Computed values

formula, symmetry, system, lab value, method, remark, result
Rh3Cu, P4/mmm, -, -, DFT-PBEsol, -, bulk resistivity at room temperature 6.0 μΩ·cm
AlB3N3As, Cm, -, -, PET-OMat-S (machine-learned potential), -, Hill-averaged shear modulus GH 75.38 GPa; VRH-averaged elastic modulus E 192.6 GPa; VRH Poisson's ratio 0.277; polycrystalline longitudinal sound velocity 8.437 km/s; transverse sound velocity vt of the polycrystalline aggregate 4.683 km/s; Debye temperature from elastic constants 705.8 K
Al2GaLa2Ge, P-6m2, +1% biaxial strain in the (0001) plane, -, rev-vdW-DF2, -, average volume per atom 24.4 A^3/atom
RbH, R3m, on the lattice of CsH, -, DFT (r2SCAN), -, low-frequency dielectric constant 11.3
ZrTaC, P31m, on the lattice of TaNbC, -, r²SCAN+SOC, -, average DOS within approximately ±0.2 eV of the Fermi level 0.575 states/eV per atom
NbZrBa2O6, Fm-3m, at 4 GPa, -, DFT (r2SCAN), -, computed bandgap energy 0.00 eV
Al4InAsSb4, R3m, +1.5% uniaxial strain along [11-20], -, DFT-PBEsol, without LO-TO splitting, highest Γ-point phonon frequency 347 cm^-1
Au2RbPSe4, I222, -, -, DFT-PBEsol, -, E_form -0.32 eV per atom
CN, Pnnm, -3% biaxial strain in the (010) plane, "CN (Pbca): refractive index 1.462 (film, at 670 nm, 100 K, two-laser interferometry)", HSE06+BSE, -, refractive index n at 589 nm with electron-hole interaction 2.289
BeTe, Fm-3m, -, -, RPA@r²SCAN, -, E_form 0.04 eV per atom
Al2RuHf, F-43m, -, -, SCAN, doubtful: the gap is so narrow that the bands may be crossed or inverted, computed direct band gap 0.096 eV
Rb4STe, R-3m, -, -, hybrid DFT (HSE06), -, average electron effective mass 0.33 m_0
CuSeO3, P-1, on the lattice of AgSeO3, unstrained CuSeO3 (phase not stated): band gap 3.9 eV, BEEF-vdW, doubtful: it relaxed to a cell whose proportions differ from the given one's by over 8%, computed bandgap energy 0.25 eV
SnSrF6, R-3m, -, -, RPA@r²SCAN, -, E_form -3.23 eV per atom
Pt2NbTa, C2/m, "+2.4% biaxial strain in the (001) plane, other dimensions held", -, DFT (r2SCAN), without LO-TO splitting, highest Γ-point phonon frequency 194 cm^-1
PbK2Se2O8, R-3m, -, -, MVS, -, computed bandgap energy 4.50 eV
L12 Ru3Nb, -, -2.4% biaxial strain in the (111) plane, -, DFT (r2SCAN), -, average DOS within approximately ±0.2 eV of the Fermi level 0.994 states/eV per atom; mean magnitude of the group velocity on the Fermi surface 5.306 10⁵ m/s; E(ε) − E(0) 33.45 meV atom⁻¹; average in-plane stress (tensile positive) -16.21 GPa
CdKSbBrCl5, P1, -, -, PET-OMAD-S (machine-learned potential), -, average volume per atom 31.2 A^3/atom
Sn2SiGe5, Cm, -, -, DFT (r2SCAN), -, average volume per atom 25.2 A^3/atom
NbP2, C2/m, "+1% biaxial strain in the (001) plane, other dimensions held", -, PET-OMat-S (machine-learned potential), without LO-TO splitting, highest Γ-point phonon frequency 377 cm^-1
PtP2, C2/c, -, -, DFT-PBEsol, without LO-TO splitting, highest Γ-point phonon frequency 483 cm^-1
In4SnS7, P-3m1, -, -, DFT (r2SCAN), doubtful: it includes the strain energy of another functional's geometry, E_form -0.68 eV per atom
NO2, P-1, at 4 GPa, -, HSE06+BSE, -, Eb (lowest direct exciton) 3.160 eV; EX (lowest bright state) 3.168 eV
Ti2WSi6, C222, -, -, DFT (r2SCAN), -, average volume per atom 13.7 A^3/atom
ZnMgLi2H6, R3, at 6 GPa, -, r²SCANh, -, average volume per atom 7.9 A^3/atom
InCuMg, I4mm, -, -, DFT (LDA), doubtful, mean magnitude of the group velocity on the Fermi surface 9.578 10⁵ m/s
Ag2CdPbS4, I-42m, -, -, hybrid DFT (HSE06), -, average volume per atom 25.5 A^3/atom
Zn3SnSe4, R3m, -, -, DFT-PBEsol, -, average electron effective mass 0.56 m_0
gamma-TiAl, P4/mmm, -3% uniaxial strain along [001], -, DFT (LDA), without LO-TO splitting, highest Γ-point phonon frequency 329 cm^-1
SnRaF6, R-3, -, -, vdW-DF-cx, -, average electron effective mass 0.59 m_0
Sr4H3F5, P-43m, -, -, hybrid DFT (HSE06), -, computed bandgap energy 6.07 eV
NaScSe2, R3m, -, -, MACE-MPA-0+D3(BJ) (machine-learned potential), -, average volume per atom 22.7 A^3/atom